Computed values

compound	symmetry	case	observed	functional	remark	cell volume per atom [Å³ per atom]
CaAuP	Amm2	-	CaAuP (P63/mmc): volume 20.47 Å³/atom (diffraction)	PET-OMAD-S (machine-learned potential)	-	20.4
CaScPt2Ga2	P-3m1	-	-	PET-MAD-S 1.6 (machine-learned potential)	-	19.2
metallic rhodium	P6_3/mmc	ε_biax = +2% in the (0001) plane	unstrained Rh (Fm-3m): volume 13.75 Å³/atom (diffraction)	DFT-LDA	-	13.7
Bi2SnTe	I-42d	-	-	r2SCAN meta-GGA	-	43.2
BaCuAlSi2	I-4m2	-0.8% uniaxial strain along [001]	-	r2SCAN+SOC	-	19.8
Hf2Mn3Ir	R-3m	ε_biax = -1% in the (11-20) plane	-	SevenNet-0 (machine-learned potential)	not the ground state; doubtful: it relaxed to a cell whose proportions differ from the given one's by over 8%	14.6
pyrite-type SiN2	-	+1% uniaxial deformation along [110]	-	MACE-MPA-0+D3(BJ) (machine-learned potential)	-	7.3
PdS6F2	C2/m	-	-	r2SCAN+rVV10	-	19.4
rhombohedral barium titanium oxide	R3m	-	volume 12.84 Å³/atom (diffraction)	PET-OMAD-S (machine-learned potential)	-	12.8
ZnGa2GeN4	I-42m	+4.5% biaxial strain in the (001) plane	-	GGA-PBEsol	-	11.7
MoW3N2	Pmm2	-	-	HSE06 hybrid DFT	-	11.9
CuIr2Sn2	C2/m	-	-	GGA-PBEsol	-	17.5
Ti8Mo2NiPt	I4/mmm	-	-	EAM (force field)	-	16.5
Ta3Pd2	I4/mmm	ε_biax = -1% in the (001) plane	-	SevenNet-0 (machine-learned potential)	-	17.0
CaPbCdO2ICl	Cm	-	-	GGA-PBEsol	-	22.5
cobalt monosilicide	Pnma	+0.5% uniaxial deformation along [010]	-	DFT-LDA	-	11.1
rhombohedral BaBiO3	R-3	+0.8% uniaxial strain along [0001]	unstrained BaBiO3 (R-3): volume 16.58 Å³/atom (diffraction)	r2SCAN+D3(BJ)	-	16.5
AuCu4In2Sn	Pmm2	-	-	GGA-PBEsol	-	17.7
TaTiSi2	Amm2	-	-	r2SCAN meta-GGA	-	14.9
Ba2TeI2	R-3m	-	-	rVV10	-	47.6
HfTaVC2	C2	-	-	PET-MAD-S 1.6 (machine-learned potential)	-	12.9
TaNi5	Cmmm	-	-	r2SCAN meta-GGA	-	11.5
InAl3N4	P3m1	-	-	DFT-LDA	-	11.4
EuAgSn3	I4mm	-	-	r2SCAN meta-GGA	-	27.6